DFT results

WSeO₆ (P4mm) by MACE-MPA-0 (machine-learned potential) => V/N 14.7 Å³/atom
MnFe2Pd9 (P4/mmm) by AM05 (remark: doubtful: it includes the strain energy of another functional's geometry) => heat of formation -0.10 eV per atom
InAlAsSb (Pmm2), under biaxial strain of -0.5% in the (001) plane by PBE (remark: without LO-TO splitting) => highest Γ-point phonon frequency 320 1/cm
cubic K₃Bi (Fm3̄m), -1% strain applied along the [110] axis by SevenNet-l3i5+D3(BJ) (machine-learned potential) => V/N 38.8 Å³/atom [lab value: unstrained K3Bi (P63/mmc): volume = 45.17 Å³/atom (diffraction)]
HfZrO₃Te (Pmm2) by PBE (remark: doubtful: it relaxed to a cell whose proportions differ from the given one's by over 8%) => calculated minimum direct energy gap 1.296 eV
WMoS₄ (Pm), under biaxial strain of +1% in the (001) plane by PET-OMAD-S+D3(BJ) (machine-learned potential) => strain energy per atom 3.126 meV atom⁻¹, average of the two in-plane principal stresses (tension taken as positive) 3.019 GPa
MgCdGe2P4 (I-4), -2.4% biaxial strain in the (001) plane by revTPSS => conduction-band effective mass 0.35 m_0
In₄Ga₂Se₅S, nanosheet, in-plane ε_xx = ε_yy = +0.75% by MACE-MPA-0 (machine-learned potential) => strain energy per atom 0.936 meV atom⁻¹, mean in-plane 2D stress (positive = tensile) 0.568 N/m
Ge₂Sn (Imm2) by GFN1-xTB (tight binding) => V/N 26.7 Å³/atom
PbGeSi₄N₈ (Pm) by HSEsol => calculated energy band gap 2.81 eV
Sn₂GeSi (P4̄m2), -1% strain applied along the [110] axis by PET-OMAD-S (machine-learned potential) => strain energy per atom 0.434 meV atom⁻¹, uniaxial normal stress (compression negative) -0.494 GPa
NiAg (Pm3̄m) by TPSS (remark: doubtful: it includes the strain energy of another functional's geometry) => heat of formation 0.32 eV per atom
HfWN2 (P-6) by PBEsol (remark: doubtful: it includes the strain energy of another functional's geometry) => heat of formation -1.25 eV per atom
Hf₃TiTe₈, nanosheet by PBEsol => WF 4.82 eV
Ni₂Cu₂Al (I4/mmm) by PBE => V/N 11.8 Å³/atom
InSbSeTe2, sheet by PBE (remark: without LO-TO splitting) => highest Γ-point phonon frequency 178 1/cm
In₂Al₂PSb₃ (Pmm2) by PBEsol (remark: doubtful) => directionally averaged hole effective mass (harmonic mean) 0.096 m_0
MgCo₂O₄ (Fd3̄m), initialized in the I41/amd phase by WC (remark: doubtful: it includes the strain energy of another functional's geometry) => energy difference ΔE with respect to the Pmmn phase -47.81 meV atom⁻¹
CaMn₂SbBi (P3m1), +0.8% strain applied along the [112̄0] axis by LDA => cell parameter a 4.240 Å, c-axis lattice parameter 7.496 Å, theoretical density 6.805 g/cc, avg. NN distance r_NN 2.663 Å, shortest Ca–neighbor distance in the first coordination shell 3.086 Å, longest Ca–X distance (X = first-shell neighbor) 3.156 Å
SnGeTe₂ (R3̄m), under biaxial strain of +0.8% in the (0001) plane by PBEsol (remark: doubtful: the gap is so narrow that the bands may be crossed or inverted) => calculated minimum direct energy gap 0.150 eV
CdZn₅O₆ (Cm), fixed CoZn₅O₆ cell by HSE06 => calculated energy band gap 2.13 eV
GeSi5N8 (Pm) by PBEsol => calculated energy band gap 3.93 eV
VHfZrNbO₈ (I4̄), under 4.5 GPa pressure by r2SCAN => calculated energy band gap 0.84 eV
RuCoAl₂ (Fm3̄m) by PBEsol => Debye characteristic temperature from elastic data 583.9 K